Within PBE+D3(BJ), hexagonal WAsBr [P-6m2] (3 GPa) is found to have a lattice constant a of 3.097 Å, a lattice constant c of 13.25 Å, a density of 10.21 g/cm³, a mean distance to the nearest neighbour of 2.615 Å, a shortest distance from As to its first shell of neighbours of 2.589 Å and a longest distance from As to its first shell of neighbours of 2.589 Å.
tetragonal HfCoGa5 [P4/mmm] (+1% equibiaxial strain in (001)) was studied in PBE, where its lattice constant a equals 4.195 Å, its lattice constant c equals 6.583 Å, its density equals 8.399 g/cm³, its mean distance to the nearest neighbour equals 2.589 Å, its shortest distance from Co to its first shell of neighbours equals 2.466 Å and its longest distance from Co to its first shell of neighbours equals 2.466 Å.
Within PBEsol, trigonal InGa2P2As [P3m1] is found to have a lattice constant a of 3.998 Å, a lattice constant c of 9.823 Å, a density of 4.775 g/cm³ and a mean distance to the nearest neighbour of 2.412 Å.
Within PBEsol, rhombohedral Mg2LaNi9 [R-3m] is found to have a lattice constant a of 4.835 Å, a lattice constant c of 23.44 Å, a density of 7.514 g/cm³, a mean distance to the nearest neighbour of 2.484 Å, a shortest distance from Ni to its first shell of neighbours of 2.367 Å and a longest distance from Ni to its first shell of neighbours of 2.444 Å. Experiment gives it a = 4.924, c = 23.875 Å (single crystal XRD) and a density of 7.11 g/cm³.
orthorhombic VWN2 [Pmm2] was studied in LDA, where its lattice constant a equals 2.727 Å, its lattice constant b equals 2.782 Å, its lattice constant c equals 4.789 Å, its density equals 12.01 g/cm³ and its mean distance to the nearest neighbour equals 2.091 Å.
Within r2SCAN, lanarkite (Pb2SO5) (+1% equibiaxial strain in (001)) is found to have a lattice constant a of 13.92 Å, a lattice constant b of 5.757 Å, a lattice constant c of 7.062 Å, a density of 6.887 g/cm³, a mean distance to the nearest neighbour of 1.791 Å and a shortest distance from S to its first shell of neighbours of 1.479 Å. Experimentally, Pb2SO5 (C2/m) has a = 13.746, b = 5.696, c = 7.066 Å (on the paper's own axes). Experimentally, unstrained Pb2SO5 (lanarkite, C2/m) has a density of 6.92 g/cm³ (given as specific gravity).
Within PBE, rhombohedral BiFeO3 [R3c] (at 2.5 GPa) is found to have a lattice constant a of 5.590 Å, a lattice constant c of 13.81 Å, a density of 8.340 g/cm³, a mean distance to the nearest neighbour of 2.024 Å, a shortest distance from O to its first shell of neighbours of 1.950 Å and a longest distance from O to its first shell of neighbours of 2.457 Å. As measured, BiFeO3 (R3c) at ambient pressure has a = 5.571, c = 13.872 Å (ceramic, 298 K, XRD Rietveld refinement) and a density of 8.38 g/cm³ (bulk).
Within r2SCAN, hexagonal Cd2PH [P-6m2] (6 GPa) is found to have a lattice constant a of 4.228 Å, a lattice constant c of 4.953 Å, a density of 5.561 g/cm³, a mean distance to the nearest neighbour of 2.441 Å and a mean distance from the Cd site to its 5 nearest neighbours of 2.455 Å.
Within PBEsol, InGaN2 [P3m1] (-1.2% uniaxial strain along [0001]) is found to have a lattice constant a of 3.365 Å, a lattice constant c of 5.435 Å, a density of 6.624 g/cm³, a mean distance to the nearest neighbour of 1.988 Å, a shortest distance from N to its first shell of neighbours of 1.915 Å and a longest distance from N to its first shell of neighbours of 2.160 Å.
rhombohedral Co13Ga6Al7 [R-3] was studied in PBE, where its lattice constant a equals 14.85 Å and its lattice constant c equals 4.986 Å.
orthorhombic TiSiO4 (titanium orthosilicate) [Cmmm] (-0.75% equibiaxial strain in (010)) was studied in PBEsol, where its lattice constant a equals 6.192 Å, its lattice constant b equals 6.304 Å, its lattice constant c equals 2.765 Å, its density equals 4.307 g/cm³, its mean distance to the nearest neighbour equals 1.813 Å and its shortest distance from Ti to its first shell of neighbours equals 1.901 Å.
K2GdNb5O15 [Cmmm] was studied in PBE+U, where its lattice constant a equals 10.50 Å, its lattice constant b equals 15.51 Å and its lattice constant c equals 3.982 Å.
Within PBE, rhombohedral Gd2MnAlO6 [R-3] (8 GPa) is found to have a lattice constant a of 5.388 Å, a lattice constant c of 12.76 Å, a density of 7.649 g/cm³, a mean distance to the nearest neighbour of 1.971 Å, a shortest distance from Al to its first shell of neighbours of 1.885 Å and a longest distance from Al to its first shell of neighbours of 1.885 Å.
Within PBEsol, monoclinic Sc2InGaN4 [P21/m] is found to have a lattice constant a of 5.449 Å, a lattice constant b of 3.153 Å, a lattice constant c of 10.46 Å, a density of 6.183 g/cm³, a mean distance to the nearest neighbour of 2.194 Å and a β of the conventional cell of 98.95 °.
Within PBE, tetragonal Fe8Co7Ni [P4/mmm] is found to have a lattice constant a of 2.848 Å, a lattice constant c of 22.73 Å, a density of 8.270 g/cm³, a mean distance to the nearest neighbour of 2.461 Å, a shortest distance from Co to its first shell of neighbours of 2.450 Å and a longest distance from Co to its first shell of neighbours of 2.468 Å.
monoclinic Pd2Ni2GeSi3 [Pm] was studied in PBE, where its lattice constant a equals 5.451 Å, its lattice constant b equals 3.427 Å, its lattice constant c equals 6.006 Å, its density equals 7.209 g/cm³, its mean distance to the nearest neighbour equals 2.359 Å and its β of the conventional cell equals 90.31 °.